Calculated properties

Calculations on Hf2TiMoN4 (hafnium titanium molybdenum nitride) [P4mm] (pressurized to 9 GPa) with r²SCAN yield a lattice constant a of 3.096 Å, a lattice constant c of 8.753 Å, a density of 11.02 g/cm³, a mean distance to the nearest neighbour of 2.102 Å, a shortest distance from Hf to its first shell of neighbours of 2.103 Å and a longest distance from Hf to its first shell of neighbours of 2.338 Å.
With GGA-PBEsol, we obtain for the La-Ni-Cu compound LaNi4Cu [P-6m2] (ε_[0001] = +0.5%, uniaxial) a lattice constant a of 4.945 Å, a lattice constant c of 3.949 Å, a density of 8.684 g/cm³, a mean distance to the nearest neighbour of 2.503 Å, a shortest distance from Ni to its first shell of neighbours of 2.431 Å and a longest distance from Ni to its first shell of neighbours of 2.488 Å.
Experimentally, Cs2Te (Pnma) has a density of 4.3 g/cm³ (pycnometric). Calculations on Cs2Te [P63/mmc] with GGA-PBEsol yield a lattice constant a of 6.276 Å, a lattice constant c of 8.096 Å, a density of 4.730 g/cm³, a mean distance to the nearest neighbour of 3.765 Å and a shortest distance from Cs to another atom of 3.624 Å.
As measured, unstrained PbSe (Fm-3m) has a = 6.147 Å (300 K). As measured, unstrained PbSe (clausthalite, cubic, Fm-3m) has a density of 8.1 g/cm³ (single crystal). Calculations on rock-salt PbSe (biaxial ε∥ = +0.5%, (111) plane) with GGA-PBEsol yield a lattice constant a of 6.112 Å, a density of 8.325 g/cm³, a mean distance to the nearest neighbour of 3.056 Å, a shortest distance from Se to its first shell of neighbours of 3.056 Å, a longest distance from Se to its first shell of neighbours of 3.056 Å and a strain normal to the (111) plane of -0.545 %.
Calculations on RuCoNiSi6 (ruthenium cobalt nickel silicide) [P3m1] (pressurized to 5 GPa) with GGA-PBE yield a lattice constant a of 3.825 Å, a lattice constant c of 9.542 Å, a density of 5.318 g/cm³, a mean distance to the nearest neighbour of 2.318 Å, a shortest distance from Si to its first shell of neighbours of 2.264 Å and a longest distance from Si to its first shell of neighbours of 2.916 Å.
With GGA-PBE, we obtain for CoNiSi4 [R-3m] (+1.5% uniaxial strain along [0001]) a lattice constant a of 3.790 Å, a lattice constant c of 18.95 Å, a density of 4.859 g/cm³, a mean distance to the nearest neighbour of 2.322 Å, a shortest distance from Ni to its first shell of neighbours of 2.345 Å and a longest distance from Ni to its first shell of neighbours of 2.392 Å.
Calculations on the Y-Cr-Ga compound YCr2Ga3 [P6/mmm] with GGA-PBE yield a lattice constant a of 9.374 Å and a lattice constant c of 4.223 Å.
With GGA-PBEsol, we obtain for Ba2FeVO6 (barium iron vanadium oxide) [Pmm2] (biaxial ε∥ = -1.5%, (100) plane) a lattice constant a of 3.887 Å, a lattice constant b of 7.923 Å, a lattice constant c of 3.898 Å, a density of 6.604 g/cm³, a mean distance to the nearest neighbour of 2.040 Å and a shortest distance from V to its first shell of neighbours of 1.749 Å.
With GGA-PBEsol, we obtain for ordered W0.5Mo0.5O3 [P4cc] (pressurized to 7.5 GPa) a lattice constant a of 5.066 Å, a lattice constant c of 7.755 Å, a density of 6.270 g/cm³, a mean distance to the nearest neighbour of 1.812 Å, a shortest distance from Mo to its first shell of neighbours of 1.719 Å and a longest distance from Mo to its first shell of neighbours of 1.879 Å.
Calculations on ordered InP0.25As0.25Sb0.5 [R3m] (biaxial ε∥ = -1%, (0001) plane) with GGA-PBE yield a lattice constant a of 4.449 Å, a lattice constant c of 44.41 Å, a density of 5.293 g/cm³, a mean distance to the nearest neighbour of 2.685 Å, a shortest distance from P to its first shell of neighbours of 2.581 Å and a longest distance from P to its first shell of neighbours of 2.677 Å.
With GGA-PBE, we obtain for ordered YSc0.5In0.5N2 [R3m] a lattice constant a of 3.386 Å, a lattice constant c of 32.60 Å, a density of 6.057 g/cm³ and a mean distance to the nearest neighbour of 2.358 Å.
With PBE+D3(BJ), we obtain for ordered W0.5Mo0.5S1.5Se0.5 [P3m1] (biaxial ε∥ = +1.6%, (0001) plane) a lattice constant a of 3.233 Å, a lattice constant c of 12.19 Å, a density of 6.847 g/cm³, a mean distance to the nearest neighbour of 2.437 Å, a shortest distance from Se to its first shell of neighbours of 2.535 Å and a longest distance from Se to its first shell of neighbours of 2.535 Å.
Calculations on ordered Sr0.5Ca0.5HfO3 [I-42m] (biaxial ε∥ = -1.2%, (001) plane) with r²SCAN yield a lattice constant a of 5.606 Å, a lattice constant c of 8.300 Å, a density of 7.394 g/cm³, a mean distance to the nearest neighbour of 2.155 Å, a shortest distance from Hf to its first shell of neighbours of 2.058 Å and a longest distance from Hf to its first shell of neighbours of 2.075 Å.
Experiment gives LaFe2Si2 (I4/mmm) a = 4.042, c = 10.14 Å (X-ray diffraction). Calculations on LaFe2Si2 (lanthanum iron silicide) [I4/mmm] with GGA-PBE yield a lattice constant a of 4.062 Å, a lattice constant c of 9.950 Å, a density of 6.206 g/cm³ and a mean distance to the nearest neighbour of 2.474 Å.
Experiment gives unstrained TiO2 (rutile, P42/mnm) a density of 4.26 g/cm³ (white pigment). With GGA-PBEsol, we obtain for TiO2 (titanium oxide) [P6_222] (biaxial ε∥ = -3%, (11-20) plane) a lattice constant a of 5.643 Å, a lattice constant c of 6.087 Å, a density of 2.294 g/cm³, a mean distance to the nearest neighbour of 1.799 Å, a shortest distance from O to its first shell of neighbours of 1.795 Å and a longest distance from O to its first shell of neighbours of 1.809 Å.
Calculations on AlInNSb [R3m] (biaxial ε∥ = +1%, (0001) plane) with DFT-LDA yield a lattice constant a of 3.882 Å, a lattice constant c of 19.43 Å, a density of 5.453 g/cm³, a mean distance to the nearest neighbour of 2.146 Å, a shortest distance from N to its first shell of neighbours of 1.849 Å and a longest distance from N to its first shell of neighbours of 1.849 Å.
Calculations on AgCuO (silver copper oxide) [Cmme] (pressurized to 5 GPa) with GGA-PBEsol yield a lattice constant a of 5.985 Å, a lattice constant b of 8.173 Å, a lattice constant c of 3.198 Å, a density of 7.956 g/cm³, a mean distance to the nearest neighbour of 1.917 Å and a shortest distance from O to its first shell of neighbours of 1.815 Å.
Calculations on the Au-Cu-Pb-Sn compound AuCuPb4Sn4 [C2] (biaxial ε∥ = +1%, (001) plane) with GGA-PBE yield a lattice constant a of 6.896 Å, a lattice constant b of 12.04 Å, a lattice constant c of 6.675 Å, a density of 9.373 g/cm³, a mean distance to the nearest neighbour of 2.865 Å and a shortest distance from Sn to its first shell of neighbours of 2.755 Å.
Calculations on NaPb2O6I [Fm-3m] with GGA-PBE yield a lattice constant a of 8.288 Å, a density of 7.704 g/cm³ and a mean distance to the nearest neighbour of 2.142 Å.
Calculations on MnFe4 [I4/mmm] with GGA-PBE (remark: doubtful) yield a lattice constant a of 2.446 Å, a lattice constant c of 18.93 Å, a density of 8.160 g/cm³, a mean distance to the nearest neighbour of 2.446 Å, a shortest distance from Mn to its first shell of neighbours of 2.446 Å and a longest distance from Mn to its first shell of neighbours of 2.489 Å.
Calculations on ordered Hf0.5Zr0.5SiO4 [I-4m2] (biaxial ε∥ = -3%, (110) plane) with GGA-PBEsol yield a lattice constant a of 6.613 Å, a lattice constant c of 5.794 Å, a density of 5.961 g/cm³, a mean distance to the nearest neighbour of 1.701 Å, a shortest distance from O to its first shell of neighbours of 1.617 Å and a longest distance from O to its first shell of neighbours of 1.618 Å.
With r²SCAN, we obtain for K2ZrWO6 (potassium zirconium tungsten oxide) [P4/mmm] (pressurized to 6 GPa) a lattice constant a of 3.994 Å, a lattice constant c of 8.076 Å, a density of 5.789 g/cm³, a mean distance to the nearest neighbour of 2.112 Å, a shortest distance from K to its first shell of neighbours of 2.789 Å and a longest distance from K to its first shell of neighbours of 2.892 Å.
Calculations on Mo4GaSe4S4 [Cm] (-1.5% uniaxial strain along [001]) with GGA-PBEsol yield a lattice constant a of 11.93 Å, a lattice constant b of 7.042 Å, a lattice constant c of 6.824 Å, a density of 6.255 g/cm³, a mean distance to the nearest neighbour of 2.363 Å and a shortest distance from Mo to its first shell of neighbours of 2.321 Å.
When Cu2PbO2 (C2/c) is measured, a = 8.223, b = 8.289, c = 6.015 Å (diffraction, on the paper's own axes). With r²SCAN, we obtain for Cu2PbO2 (copper lead oxide) [C2/c] a lattice constant a of 8.146 Å, a lattice constant b of 8.340 Å, a lattice constant c of 6.005 Å, a density of 8.073 g/cm³, a mean distance to the nearest neighbour of 1.935 Å and a β of the conventional cell of 132.4 °.
Calculations on NbTi3Si2Ge2 [Pmmm] (at 2.5 GPa) with GGA-PBEsol yield a lattice constant a of 3.587 Å, a lattice constant b of 4.437 Å, a lattice constant c of 7.495 Å, a density of 6.095 g/cm³, a mean distance to the nearest neighbour of 2.585 Å and a shortest distance from Ti to its first shell of neighbours of 2.561 Å.
Calculations on V2Bi2Ga2O9 (vanadium bismuth gallium oxide) [Pbam] with PBE+U yield a lattice constant a of 8.199 Å, a lattice constant b of 8.520 Å and a lattice constant c of 6.057 Å.
As measured, unstrained Mn2Ba2Sb2O (P63/mmc) has a = 4.71, c = 20.04 Å (diffraction). Calculations on Mn2Ba2Sb2O [P6_3/mmc] (ε_[0001] = -1%, uniaxial) with GGA-PBE yield a lattice constant a of 4.753 Å, a lattice constant c of 19.91 Å, a density of 5.491 g/cm³, a mean distance to the nearest neighbour of 2.569 Å, a shortest distance from O to its first shell of neighbours of 2.005 Å and a longest distance from O to its first shell of neighbours of 2.005 Å.
With GGA-PBEsol, we obtain for ordered KTa0.5Nb0.5O3 [P4/mmm] (pressurized to 2 GPa) a lattice constant a of 3.975 Å, a lattice constant c of 7.950 Å, a density of 5.923 g/cm³, a mean distance to the nearest neighbour of 2.150 Å, a shortest distance from K to its first shell of neighbours of 2.804 Å and a longest distance from K to its first shell of neighbours of 2.818 Å.
As measured, Sc2Ni2In (P4/mbm) has a = 7.168, c = 3.332 Å (X-ray powder diffraction). Calculations on the Sc-Ni-In compound Sc2Ni2In [P4/mbm] with GGA-PBE yield a lattice constant a of 7.210 Å and a lattice constant c of 3.304 Å.
Calculations on LaFeS3 [R3m] (at 6 GPa) with GGA-PBE yield a lattice constant a of 6.349 Å, a lattice constant c of 7.720 Å, a density of 5.377 g/cm³, a mean distance to the nearest neighbour of 2.351 Å, a shortest distance from Fe to its first shell of neighbours of 2.171 Å and a longest distance from Fe to its first shell of neighbours of 2.371 Å.
With GGA-PBEsol, we obtain for ordered RuGe0.5Si0.5 [P2_1] (ε_[100] = +3%, uniaxial) a lattice constant a of 4.898 Å, a lattice constant b of 4.711 Å, a lattice constant c of 4.724 Å, a density of 9.229 g/cm³, a mean distance to the nearest neighbour of 2.411 Å and a shortest distance from Ge to its first shell of neighbours of 2.435 Å.
Calculations on Ta2HfC2Si [P-3m1] (pressurized to 5 GPa) with r²SCAN yield a lattice constant a of 3.143 Å, a lattice constant c of 9.252 Å, a density of 12.43 g/cm³, a mean distance to the nearest neighbour of 2.277 Å, a shortest distance from Ta to its first shell of neighbours of 2.156 Å and a longest distance from Ta to its first shell of neighbours of 2.156 Å.